| Compound | Symmetry | System | Theory | Calculated minimum vertical band gap [eV] | experiment |
|---|---|---|---|---|---|
| Ag2ZnIn2S5 | Cm | - | GW (G0W0 from r²SCAN) | 1.176 | - |
| PbAl2ZrO6 | Amm2 | - | PBEsol | 3.315 | - |
| BaSrTi2Sn4O12 | I4mm | under biaxial strain of -1% in the (001) plane | PBEsol | 1.530 | - |
| C12O12Ru4S4 | I-43m | at a pressure of 3 GPa | HSE06 | 3.656 | - |
| ScAgP2Se6 | P-31c | - | rev-vdW-DF2 | 1.474 | - |
| C24H12Br6 | P-1 | - | DD-RSH-CAM | 2.773 | - |
| Zn3P2O8 | Cmce | - | r2SCAN | 3.899 | - |
| MgZnS2 | P-4m2 | +1.5% biaxial strain in the (001) plane, other dimensions held | evGW0@PBEsol | 4.071 | - |
| H8TiAs2F6 | P-3m1 | - | SG4 | 5.008 | - |
| TiTeSe4O12 | P-1 | - | HSE06 | 3.102 | - |
| Sr3SiO | Imma | under biaxial strain of -0.5% in the (100) plane | AK13 | 0.950 | unstrained Sr3SiO (Pnma): band gap 0.84 eV (powder, diffuse reflectance) |
| Ba2GeSe4 | P21/m | under biaxial strain of +2% in the (100) plane | BEEF-vdW | 1.651 | - |